DFT results

CuHg2GaSe2S2 (Cm), 2 + 2 superlattice by SevenNet-0 (machine-learned potential) → volume per atom 25 A^3/atom
1T-SnSe2 (P-3m1) by r2SCAN+D3(BJ) → volume per atom 26 A^3/atom; vs measured: volume 25.74 Å³/atom (diffraction)
MgCdSc₄O₂ (R3̄m, no. 166), 1 + 1 superlattice by DFT (PBEsol) → volume per atom 16 A^3/atom
Zr4Co4NiPd (Pmmn), 2 + 2 superlattice by EAM (force field) → volume per atom 16 A^3/atom
CoSnPb (P4/mbm), 1 + 1 superlattice by SevenNet-0 (machine-learned potential) → volume per atom 21 A^3/atom
MoRh₂Ga (I4/mmm, no. 139) by PET-OMat-S (machine-learned potential) → volume per atom 15 A^3/atom
AgInSeS (R3̄m, no. 166), 2 + 2 superlattice by PET-OMat-S (machine-learned potential) → volume per atom 22 A^3/atom
Sr₂Cu₂AlGaN₂ (P4mm, no. 99), 1 + 1 superlattice by HSE12s → volume per atom 17 A^3/atom
Sc4CuAuZnAl (R3m), 1 + 1 superlattice by DFT (PBEsol) → volume per atom 18 A^3/atom
MgGeSbAs (I2₁2₁2₁, no. 24), 1 + 1 superlattice by DFT (r2SCAN) → volume per atom 28 A^3/atom
Na2SrSe2 (P-3m1) by DFT (PBEsol) → volume per atom 27 A^3/atom
NaAgCd₂In₂S₆ (Pc, no. 7), 2 + 2 superlattice by DFT (PBEsol) → volume per atom 25 A^3/atom
ScSeF (P4/nmm, no. 129) by hybrid DFT (HSE06) → volume per atom 15 A^3/atom
VWO₄ (P2₁/m, no. 11), 4 + 4 superlattice by MACE-MPA-0 (machine-learned potential) (remark: doubtful: it relaxed to a cell whose proportions differ from the given one's by over 8%) → volume per atom 12 A^3/atom
Cr₄Mn₆AlIn (P4/mmm, no. 123), 1 + 1 superlattice by optB86b-vdW → volume per atom 12 A^3/atom
La₂NiCuAs₂ (P6̄m2, no. 187) by TM → volume per atom 21 A^3/atom
LiTlBr₂Cl₂ (Cm, no. 8), 1 + 1 superlattice by HSE06+D3(BJ) → volume per atom 25 A^3/atom
TiNi₂Pt₂ (P2/m, no. 10), 1 + 1 superlattice by DFT (r2SCAN) → volume per atom 14 A^3/atom
damiaoite (PtIn₂) by HSE12s → volume per atom 22 A^3/atom; vs measured: volume 21.48 Å³/atom (diffraction)
Mo2NiPt (P2/m), 4 + 4 superlattice by SevenNet-0 (machine-learned potential) → volume per atom 14 A^3/atom
CuInSeS (I2₁2₁2₁, no. 24), 1 + 1 superlattice by DFT (r2SCAN) → volume per atom 23 A^3/atom
CoNiSi₂ (Pmm2, no. 25), 1 + 1 superlattice by PET-OMat-S (machine-learned potential) → volume per atom 11 A^3/atom
Ta2Co (I4/mcm) by PET-OMat-S (machine-learned potential) → volume per atom 16 A^3/atom; vs measured: volume 15.49 Å³/atom (diffraction)
LaKF₄ (P4/mmm, no. 123) by DFT (r2SCAN) → volume per atom 17 A^3/atom